gamma-cesium lead iodide | PBE0 | theoretical bandgap energy 2.96 eV
Eu3In2P4 (space group Pnnm) | BEEF-vdW | heat of formation -0.86 eV/atom
bismuthinite (bismuth sulfide) | PBE+D3 | compression modulus 41 GPa; vs measured: bulk modulus = 36.6 GPa (pressure-volume equation of state)
potassium cyanide (KCN) (space group No. 59) | MS2 | heat of formation -0.31 eV/atom; vs measured: KCN (Fm-3m): formation enthalpy = -113 kJ/mol (298 K)
RbTi2(PO4)3 (space group R-3c) | r2SCAN+D3 | heat of formation -2.81 eV/atom
Na2ZnSn2S6 (space group Fdd2), on the r2SCAN+rVV10 structure | QSGW with the vertex | theoretical bandgap energy 3.72 eV; vs measured: band gap = 2.71 eV (orthorhombic)
wolframite-type MgWO4 (space group P2/c), on the r2SCAN structure | G0W0@r2SCAN, plus r2SCAN's shift by spin-orbit coupling | theoretical bandgap energy 5.39 eV; vs measured: band gap = 4.06 eV (wolframite, monoclinic)
triclinic ruthenium tetraphosphide, based on the r2SCAN crystal structure | r2SCANh | theoretical direct band gap 2.07 eV; vs measured: band gap = 0.64 eV (h, triclinic, powder, 400 to 550 K, thermal gap, twice the resistivity activation energy, resistivity vs temperature)